First-principles data

As measured, unstrained SnFeCu2S4 (P-42m) has a volume of 19.84 Å³/atom (diffraction). Within PET-OMat-S (machine-learned potential), SnFeCu₂S₄ (Fmm2, #42) ((100) in-plane biaxial strain of +4.5%) is found to have an atomic volume of 21.1 Å^3/atom. Ga₃AlB₄N₄P₄ (P6̄m2, #187) (+3% (0001) biaxial strain, out-of-plane dimension fixed) was studied in PET-OMat-S+D3(BJ) (machine-learned potential), where its strain energy per atom equals 43.02 meV atom⁻¹ and its average in-plane stress (tensile positive) equals 14.86 GPa. Within SCAN, Sn2TiGeS4Se4 (C2) is found to have a formation energy per atom of -0.54 eV/atom. Within PET-OMAD-S (machine-learned potential), VTiBa₂S₆ (P3̄m1, #164) (uniaxial [112̄0] strain of +1.5%) is found to have a strain energy per atom of 1.007 meV atom⁻¹ and a uniaxial stress (+ tensile, − compressive) of 0.974 GPa. Sn₂Cs₂Cl₃Br₃ (P4mm, #99) (uniaxial [100] strain of +1.6%) was studied in SevenNet-l3i5 (machine-learned potential), where its strain energy per atom equals 1.181 meV atom⁻¹ and its uniaxial stress (+ tensile, − compressive) equals 0.604 GPa. PdCo₂Si₆ (P3̄m1, #164) was studied in DFT-PBE, where its N(E) within ~0.2 eV of EF equals 0.257 states/eV per atom. A free-standing 2D crystal of CoSb₂S₄ was studied in DFT-PBE, where its mean NN distance equals 2.542 angstrom, its vertical height h between the lowest and highest atoms equals 9.012 angstrom, its length of lattice vector a equals 3.741 angstrom and its ⟨dNN⟩ (S site, 3-fold coordination) equals 2.526 angstrom. Fe₃Nb (Fm3̄m, #225) was studied in DFT-PBEsol, where its formation energy per atom equals -0.08 eV/atom. Within GW (G0W0 from PBE), Mg2OsH6 (Fm-3m) is found to have a calculated minimum direct band gap of 4.673 eV. Within DFT-r2SCAN, ZrAl₂BaO₆ (R32, #155) is found to have a calculated minimum direct band gap of 3.552 eV. Mn₇InO₁₂ (C2/m, #12) was studied in DFT-r2SCAN, where its maximum spin magnetic moment on a single atom equals 3.960 μB. HfVSi2 (R-3m) was studied in PET-OMat-S (machine-learned potential), where its elastic stiffness constant C11 equals 204.7 GPa, its elastic stiffness constant C12 equals 165.6 GPa, its elastic stiffness constant C13 equals 80.95 GPa, its elastic stiffness constant C33 equals 209.1 GPa and its elastic stiffness constant C44 equals 63.87 GPa.